First-principles data

When BaYSe2F (P4/mmm) is calculated with CAM-B3LYP, the cell volume per atom is 27.4 Å^3/atom.

When CGa4I6O (R3m) (at 1 GPa) is calculated with HSE06+D3, the unit cell dimension a is 13.10 Å, the lattice constant c is 8.051 Å, the ρ_calc is 4.447 g/cm3, the mean nearest-neighbour distance is 2.262 Å and the average I-site bond length (first coordination sphere) is 2.548 Å.

When Nb4Co3Ni3Cu2 (Pm) (+1.6% biaxial strain in the (001) plane) is calculated with PET-MAD-S 1.6 (machine-learned potential), the cell volume per atom is 13.1 Å^3/atom.

We ran DFT (PBEsol) on RbAsS3 (Immm) (on the lattice of CsAsS3) and found that its directionally averaged hole effective mass (harmonic mean) is 1.062 mₑ.

When C6H16Cu2N2O12 (P-1) (at 0.5 GPa) is calculated with rVV10, the lowest ω_opt(Γ) (< 0 if imaginary) is 41.25 cm⁻¹.

We ran sX-LDA on Al6NP4As (P3m1) and found that its computed VBM–CBM gap is 0.55 eV.

We ran LAK on Au3AsSe3 (R3c) and found that its directionally averaged hole effective mass (harmonic mean) is 1.129 mₑ.

When Hg4CdS3Se2 (R3m) is calculated with r2SCAN meta-GGA, the ρ_calc is 8.800 g/cm3, the mean nearest-neighbour distance is 2.779 Å, the unit cell dimension a is 3.960 Å, the lattice constant c is 48.74 Å and the mean bond length between the Hg site and its 6 nearest neighbours is 2.810 Å.

When Rb2SeBr6 (Fm-3m) (on the lattice of Rb2SeCl6) is calculated with r2SCAN meta-GGA, the Voigt-Reuss-Hill Poisson ratio ν_VRH is 0.313, the isotropic aggregate VP is 3.540 km/s, the isotropic aggregate VS is 1.848 km/s and the elastic-constant Debye temperature TD is 202.1 K.

We ran HSE06 hybrid DFT on chalcopyrite AgGaS2 (I-42d) (-1.6% biaxial strain in the (100) plane) and found that its cell volume per atom is 21.4 Å^3/atom. In experiments on unstrained AgGaS2 (I-42d), the volume is 21.30 Å³/atom (diffraction).

We ran rSCAN on C4H4Cl2 (P-1) (at 6 GPa) and found that its computed minimum direct energy gap is 2.171 eV.

When Sr2FeNbO6 (C2/m) is calculated with DFT (PBEsol) (remark: not the ground state), the cell volume per atom is 12.3 Å^3/atom.